At the LDA level, a Ge-for-Bi substitution (site 2 of 2) in KNaBi2Ti4O12 (Amm2, orthorhombic) (1 of 4 replaced) shows a net spin moment of the cell of 1 μB and a largest spin moment on one atom of 0.301 μB.
At the r²SCAN level, a (11-20) slab of KHBr2 (P63/mmc, hexagonal) (5.1 Å thick) shows an ionization potential of 7.1 eV.
At the r²SCAN level, LaPt2Au2 (Immm) shows a bulk modulus of 130 GPa.
According to LDA, the (110) surface of GaAlSb2 (I-42d) (8.7 Å film) has an ionization potential of 4.9 eV.
According to r²SCAN, the (100) surface of CaMgIn (P4/nmm) (13.4 Å film) has a surface energy of 0.8 J/m2.
At the PBEsol level, the (11-20) surface of BaSrTe2 (R3m) (11.7 Å film) shows a theoretical smallest direct gap of 1.767 eV.
According to rMS-RPBEl, LaIrGa3 intermetallic (Fmm2, orthorhombic) has a density of states within about 0.4 eV of the Fermi level of 0.555 states/eV per atom.
At the r²SCAN level, a C-for-B substitution in manganese boride (MnB) (Cmcm, orthorhombic) (12.5% C doping) shows a density of states within about 0.4 eV of the Fermi level of 0.365 states/eV per atom, a spin polarisation near the Fermi level of 2.79 %, a net spin moment of the cell of 15.94 μB and a largest spin moment on one atom of 2.174 μB.
At the HSE06 level, a (100) slab of W7Ag intermetallic (Cmmm, orthorhombic) (6.3 Å thick) shows a work function of 4.1 eV.
At the TM level, a (001) slab of monoclinic NiCo2Se4 (15.8 Å thick) (remark: doubtful: it includes the strain energy of another functional's geometry) shows a surface energy of 1.4 J/m2.
At the r²SCAN level, an Au-for-Pd substitution (site 1 of 3) in Ba4Pd3Cu intermetallic (Pmm2, orthorhombic) (1 of 12 replaced) shows a density of states within about 0.4 eV of the Fermi level of 0.486 states/eV per atom.
According to HSE06, a (10-10) slab of ThNF (R-3m, rhombohedral) (3.4 Å thick) has an electron affinity of 3.2 eV.
According to HSE06, In4GaN5 (Imm2) has a theoretical smallest direct gap of 0.806 eV. As measured, Ga0.2In0.8N (alloy, P63mc) has a band gap of 0.98 eV (film, 10 K, photoluminescence).
According to PBEsol+DMFT, Ag substituting for Ir in Ti2IrAl3 (P63/mmc) (1 in 6) has a largest lasting moment of a d shell in the paramagnet of 0.450 μB and a largest instantaneous moment of a d shell of 1.685 μB.
At the PBEsol level, a neutral missing Ge atom in scheelite-type UGeO4 (simulation box of 24 atoms) shows a mean outward shift of the defect site's first shell of neighbours of 0.361 Å and a largest shift of a host atom of 0.391 Å.
At the PBEsol level, the (10-11) surface of HfCo6Si6 (P6/mmm) (7.3 Å film) shows a density of states within about 0.2 eV of the Fermi level of 0.748 states/eV per atom.
According to RS-DDH, a Mo-for-Nb substitution (6-fold site) in Dion–Jacobson layered perovskite CsSr2Nb3O10 (1 of 6 replaced) (remark: doubtful) has a net spin moment of the cell of 0.500 μB and a largest spin moment on one atom of 0.451 μB.
At the r²SCAN level, a sheet of MnPt3O8 shows an electron affinity of 5.8 eV.
According to HISS, a (110) slab of iron bismuth fluoride (FeBi2F8) (C2/m, monoclinic) (11.5 Å thick) (remark: doubtful: it includes the strain energy of another functional's geometry) has a surface energy of 0.5 J/m2.
According to WC, Mn3Co2Pt3Ni4 intermetallic (P4mm, tetragonal) has a density of states within about 0.4 eV of the Fermi level of 1.256 states/eV per atom, a spin polarisation near the Fermi level of -4.48 % and a largest spin moment on one atom of 3.348 μB.
At the r²SCAN level, a neutral missing Ge atom (6-fold site) in palladium nickel germanide (PdNi2Ge4) (R-3m, rhombohedral) (28-atom simulation cell, with respect to the elemental phases) shows a formation energy of 1.7 eV.
At the r²SCAN level, La8Sb2SeS5 (Fmmm, orthorhombic) shows a volume of 28 Å³/atom.
At the r²SCAN level, a neutral missing Nb atom in ZrNb2Fe9 intermetallic (R-3m, rhombohedral) (36-atom simulation cell, with respect to the elemental phases) (remark: doubtful: it includes the strain energy of another functional's geometry) shows a formation energy of 2.5 eV.
At the MS2 level, a Fe-for-Ta substitution in M-YTaO4 (1 of 4 replaced) (remark: doubtful: it includes the strain energy of another functional's geometry) shows a substitution energy of 7.3 eV.
At the MS0 level, a neutral Sn-on-Te antisite defect (7-fold site) in palladium tin telluride (PdSnTe4) (P2/m, monoclinic) (simulation box of 24 atoms) shows a density of states within about 0.4 eV of the Fermi level of 0.449 states/eV per atom.
According to HSE06, the (10-11) surface of Pd6Ga8Al (R-3) (11.7 Å film) (remark: doubtful: it includes the strain energy of another functional's geometry) has a surface energy of 1.3 J/m2.
According to HISS, a (11-20) slab of strontium nickel fluoride (SrNiF6) (R-3m, rhombohedral) (7.1 Å thick) has an electron affinity of 6.8 eV.
At the r²SCAN level, a neutral Si vacancy in TaNb2Si2 (P4/mbm) (30-atom cell, from the pure elements) shows a formation energy of 2.1 eV.
According to PBEsol, Ba substituting for Cs in CsCl2 (I4/mmm) (1 in 10) (remark: doubtful: the cell's symmetry or starting geometry may have kept it from a lower structure) has a substitution energy of -2.3 eV.
According to SevenNet-0+D3(BJ) (machine-learned potential), a two-dimensional crystal of Hf2SnSSe5 (Cm, monoclinic) (1L) has a formation energy of -1.0 eV/atom.
According to BEEF-vdW, a (010) slab of BaPd2Al5 intermetallic (Immm, orthorhombic) (18.3 Å thick) has a density of states within about 0.2 eV of the Fermi level of 0.393 states/eV per atom.
According to PBEsol, molybdenum niobium vanadium selenide (Mo2NbVSe8) (Pmm2, orthorhombic) has a density of states within about 0.4 eV of the Fermi level of 0.580 states/eV per atom and a largest spin moment on one atom of 0.000 μB.